YScS in P4/nmm / SG4 / E_form -1.2 eV per atom
Zn2Hg3Se5 in Cm, +1% strain applied along the [100] axis / DFT (PBEsol) / strain energy Es 0.513 meV/atom / longitudinal stress in uniaxial tension (+) or compression (−) 0.663 GPa
alpha-tetrafluoromethane, pressurized to 2 GPa / r²SCAN+D3(BJ) (remark: doubtful) / harmonic mean of the directional hole effective masses 6.558 m₀
MoWAs2Br2 in P3m1, +2% equibiaxial strain in (0001) / HSE06+D3(BJ) / calculated E_gap 1.0 eV
MnP-type rhodium monoarsenide, +0.8% strain applied along the [001] axis / DFT (PBEsol) / volume per atom 15 Å³/atom; vs expt.: unstrained RhAs (Pnma): volume 15.09 Å³/atom (diffraction)
Hf3ZrS8 in P2/m / DFT-LDA (remark: doubtful: it includes the strain energy of another functional's geometry) / total energy with respect to the R-3m-ordered phase -0.049 meV/atom
NaBa2O6Cl in Fm-3m / DFT (PBEsol) (remark: without LO-TO splitting) / highest optical phonon frequency at Γ 635 cm-1
Pb4Se3Te in P4mm / HLE17 / harmonic mean of the directional hole effective masses 0.210 m₀